Computed values

A neutral Mg antisite on the Cu site (site 1 of 4) in Mg3YCu8 (P1, No. 1) (cell size N_atoms = 36) was studied in DFT-PBEsol, where its density of states within about 0.4 eV of the Fermi level equals 0.447 states/eV per atom.
Within BEEF-vdW, Ga2B4AsSb5 (Pmm2) is found to have a density of states within about 0.4 eV of the Fermi level of 0.055 states/eV per atom.
Within DFT-r2SCAN, a neutral Mg antisite on the Au site (8-fold site) in Sr3Mg4Au4 (Immm, No. 71) (cell size N_atoms = 33) is found to have a density of states within about 0.4 eV of the Fermi level of 0.493 states/eV per atom.
La at the Mo position (site 1 of 2) in MoN (P6_3/mmc, No. 194) (1 in every 16 substituted) was studied in DFT (LDA), where its density of states within about 0.4 eV of the Fermi level equals 0.415 states/eV per atom.
the Rb2Te5(001) surface (C2/m, No. 12) (15.3 Å thick layer) was studied in PET-MAD-S 1.6 (machine-learned potential), where its surface energy equals 0.18 J/m².
Ga at the Zn position in stannite-type Cu2ZnGeSe4 (1 in every 4 substituted) was studied in DFT-HSE06, where its calculated widest gap near the Fermi level equals 0.444 eV and its calculated gap between filled and empty levels equals 0.000 eV. When undoped Cu2ZnGeSe4 (I-4) is measured, the band gap is 1.38 eV (powder, diffuse reflectance).
the LaMnFeSi2(100) surface (I-4m2, No. 119) (7.9 Å thick layer) was studied in WC, where its work function equals 3.90 eV.
YbCuSb2 (P4/nmm, No. 129) was studied in r2SCAN-L, where its density of states within about 0.2 eV of the Fermi level equals 0.325 states/eV per atom.
Within DFT-r2SCAN, the VCoNi2Si5(010) surface (Imm2, No. 44) (5.7 Å thick layer) is found to have a mean distance to the nearest neighbour of 2.292 Å, a distance between the film's outermost nuclei of 3.950 Å and a shortest distance between two atoms of 2.217 Å.
Within PET-MAD-S 1.6 (machine-learned potential), a neutral Hf interstitial in Hf5Pt3 (P6_3/mcm, No. 193) (Hf-rich limit, 32-atom supercell) is found to have a formation energy of 3.13 eV.
Within MN15-L, Se at the P position in MgNiP (P6_3/mmc, No. 194) (1 in every 8 substituted) is found to have a density of states within about 0.4 eV of the Fermi level of 0.439 states/eV per atom.
α-La2W2O9 was studied in BLYP, where its calculated widest gap near the Fermi level equals 3.044 eV and its calculated gap between filled and empty levels equals 3.044 eV.
Within DFT-HSE06, the Ca2FeN2(001) surface (C2/m, No. 12) (16.9 Å thick layer) (remark: not the ground state; doubtful: it includes the strain energy of another functional's geometry) is found to have a surface energy of 1.30 J/m².
A (010) film of Au3In2Sn (about 8 Å thick (on the ordered crystal's own axes)) was studied in DFT-PBEsol (remark: doubtful), where its density of states within about 0.2 eV of the Fermi level equals 0.428 states/eV per atom.
Within DFT-PBEsol, a neutral Pt vacancy in VCo2Pt (R-3m) (36-atom cell) (remark: doubtful) is found to have a mean outward shift of the defect site's first shell of neighbours of -0.060 Å and a largest shift of a host atom of 0.103 Å.
Within DFT-PBEsol, Ta3Nb5Pb (Imm2, No. 44) is found to have a volume of 18.3 Å³ per atom.